Computed values

## TaO2F (P4/mmm), -1.5% uniaxial strain along [110]
GGA-PBEsol results
average volume per atom: 15.1 Å³ per atom

## potassium hexafluoroiridate(IV) (P-3m1)
SevenNet-0 (machine-learned potential) results
average volume per atom: 15.8 Å³ per atom
experiment: volume = 15.00 Å³/atom (diffraction)

## silicon-III
GGA-PBE results
average volume per atom: 18.5 Å³ per atom
experiment: volume = 18.26 Å³/atom (diffraction)

## NiPtCoCu (Pmmm), +1.5% equibiaxial strain in (100), other strain components zero
GGA-PBE results
net spin moment: 0.70 μB per atom

## VInSe4 (P2_1/c), AFM, alternating (001) planes
GGA-PBEsol results
average volume per atom: 20.9 Å³ per atom

## rutile (titanium dioxide)
WC results
remark: doubtful: it includes the strain energy of another functional's geometry
E_form: -3.12 eV/atom
experiment: formation enthalpy = -944 kJ/mol (rutile, 298 K)

## LiNa5S6 (Amm2)
r2SCAN meta-GGA results
remark: doubtful: it includes the strain energy of another functional's geometry
E_form: -1.01 eV/atom

## VZn2AsO7 (C2/m), C2/m-type order, 100% pairs of dissimilar atoms
r2SCAN meta-GGA results
remark: doubtful
hole conductivity effective mass (directional harmonic mean): 2.263 m_0

## RuBiO3 (R3c), (0001) in-plane biaxial strain of -1.5%
GGA-PBEsol results
εzz (z normal to the (0001) plane): 1.873 %

## Pb2CdAg5 (Pmm2), at the lattice parameters of Ag5CdSn2
r2SCAN meta-GGA results
theoretical bandgap: 0.00 eV

## MnPtTe2 (Pmma), -1% uniaxial strain along [100]
GGA-PBEsol results
longest Mn bond length in the first coordination shell: 2.738 angstrom
average lateral strain: 0.211 %

## AlPb2BiO6 (Fm-3m)
GGA-PBE results
lowest zone-center optical phonon frequency (negative if imaginary): -156.7 1/cm

## W2SSe3 (P-6m2), uniaxial [11-20] strain of -3%
PBE+D3(BJ) results
average volume per atom: 18.8 Å³ per atom

## TiSTe, 2D sheet, in-plane uniaxial ε = -0.75%, ⊥ shortest lattice translation
GGA-PBE results
density of states within about 0.2 eV of the Fermi energy: 0.305 states/eV per atom

## Ge11C (Cm)
PET-OMAD-S (machine-learned potential) results
B0: 72 GPa

## CuAlCl4 (P-42c)
GGA-PBEsol results
average volume per atom: 24.0 Å³ per atom
experiment: CuAlCl4 (Pna21): volume = 25.06 Å³/atom (293 K, diffraction)